Formula & Symmetry & Case & experimental value & Theory & Remark & Result \\
\hline
Rh$_2$Ir & - & film with its surfaces parallel to the (001) planes, approximately 11 Å thick, with Pt on the outermost Ir sites & - & GGA-PBEsol & - & mean nearest-neighbour distance 2.653 Å; thickness excluding van der Waals radii 9.420 Å; separation between a replacement atom and the closest atom in the rest of the thin film 2.664 Å \\
RbH2SeI & Pmma & S substituting for I, 1 in 8 & - & r2SCAN+D3(BJ) & - & calculated width of the largest electronic gap close to E$_F$ 3.354 eV; calculated E$_{LUMO}$ − E$_{HOMO}$ 0.070 eV \\
Pd$_2$Mo & Cmcm & - & - & r2SCAN-L & - & near-Fermi-level density of states (DOS, window half-width ≈ 0.2 eV) 0.572 states/eV per atom \\
Al$_6$Ga$_2$Ru & P31m & neutral Al on the Ga site, 27-atom host supercell, chemical potentials taken from the elemental phases & - & HSE & doubtful: it includes the strain energy of another functional's geometry & energy of formation 0.22 eV \\
LaSc2Al3 & - & (110) film, about 12 Å thick (on the ordered crystal's own axes) & - & SCAN+rVV10 & - & work function Φ 3.51 eV \\
Al$_9$Nb$_2$Ta(100) slab & C2/m & 12.8 Å thin film & - & PET-OMat-S (machine-learned potential) & - & surface energy 2.04 J/m² \\
FeZrAs2 & P4/nmm & neutral As-on-Fe antisite, 32-atom cell & - & BEEF-vdW & - & near-Fermi-level density of states (DOS, window half-width ≈ 0.4 eV) 0.661 states/eV per atom \\
Ga$_3$Cu$_{11}$ & Pm & neutral Ga vacancy defect (site 2 of 2), Ga-rich limit, 28-atom supercell & - & HSE & doubtful: it includes the strain energy of another functional's geometry & energy of formation 1.59 eV \\
HgCdMg$_4$Se$_6$ & P1 & - & - & MACE-MPA-0+D3(BJ) (machine-learned potential) & - & cell volume per atom 27.1 A^3/atom \\
InTi$_4$MgN$_2$(11$\bar{2}$0) slab & P$\bar{6}$m2 & 7.6 Å thin film & - & DFT-LDA & - & near-Fermi-level density of states (DOS, window half-width ≈ 0.2 eV) 0.805 states/eV per atom \\
Zn$_3$CdSe$_2$Te$_2$(010) slab & Cm & 4.2 Å thin film & - & GGA-PBEsol & - & surface energy 0.26 J/m² \\
double perovskite La$_2$MgGeO$_6$ & - & substitutional Fe impurity at the Mg site, substituted fraction x = 1/4 & - & r²SCAN & doubtful & calculated width of the largest electronic gap close to E$_F$ 1.542 eV \\
Ba2BiTaO6 & R-3 & Lu substituting for Ta, 1 in 4 & Ba2BiTaO6 (R-3): band gap = 3.2 eV (film, 40 nm, optical absorption) & GGA-PBEsol & - & calculated width of the largest electronic gap close to E$_F$ 1.925 eV; calculated E$_{LUMO}$ − E$_{HOMO}$ 0.000 eV \\
RuAsSe & P2$_1$ & - & - & GGA-PBEsol & - & v$_t$ (polycrystal) 3.463 km s⁻¹; Θ$_D$ (elastic) 441.6 K \\
RhW(100) slab & Pmma & 8.8 Å thin film & - & GGA-PBEsol & - & surface energy 2.80 J/m² \\
Al$_6$Zn$_2$Rh & P31m & - & - & HISS & - & near-Fermi-level density of states (DOS, window half-width ≈ 0.4 eV) 0.272 states/eV per atom \\